First-principles data

Within WC, rock-salt tin monoselenide (+2.25% biaxial strain in the (111) plane) is found to have a volume per atom of 26.7 Å³/atom. In the lab, unstrained SnSe (Fm-3m) shows a volume of 27.27 Å³/atom (diffraction). Within PET-OMat-S (machine-learned potential), Mo3Sb7 (Im-3m) (+2% uniaxial strain along [001]) is found to have a volume per atom of 22.7 Å³/atom. Within SevenNet-0 (machine-learned potential), D022 zirconium trialuminide (No. 139) is found to have a volume per atom of 17.7 Å³/atom. Ba3Ag3AuIn2 (Cm) (+1% biaxial strain in the (100) plane) was studied in DFT-r2SCAN, where its volume per atom equals 30.6 Å³/atom. Within DFT-HSE06, Y4STe5 (No. 12) is found to have a volume per atom of 33.0 Å³/atom. Within DFT-HSE06, Mg3CuN (No. 221) is found to have a volume per atom of 15.1 Å³/atom. Pd2CuSn (No. 123) (at 4 GPa) was studied in optB88-vdW, where its volume per atom equals 15.9 Å³/atom. Within DFT-PBEsol, AlGaIn6N6As2 (No. 8) is found to have a volume per atom of 16.7 Å³/atom. Ti2ZrSiGe5 (No. 5) was studied in DFT-HSE06, where its volume per atom equals 16.2 Å³/atom. CdY2GaO (No. 123) was studied in r2SCAN-L, where its volume per atom equals 20.4 Å³/atom. Within MACE-MPA-0 (machine-learned potential), ScCu7O12 (No. 204) is found to have a volume per atom of 9.7 Å³/atom. CaAu2Sn7 (No. 139) was studied in DFT-HSE06, where its volume per atom equals 26.3 Å³/atom. CO (Pnma) (at 0.5 GPa) was studied in rev-vdW-DF2, where its volume per atom equals 18.7 Å³/atom. Within MACE-MPA-0 (machine-learned potential), MoWRh2Co4 (No. 38) is found to have a volume per atom of 12.7 Å³/atom. Within PET-OMAD-S (machine-learned potential), Cd2Al3 (No. 164) is found to have a volume per atom of 20.9 Å³/atom. Tl2PdF3Cl (No. 38) was studied in DFT-r2SCAN, where its volume per atom equals 21.8 Å³/atom.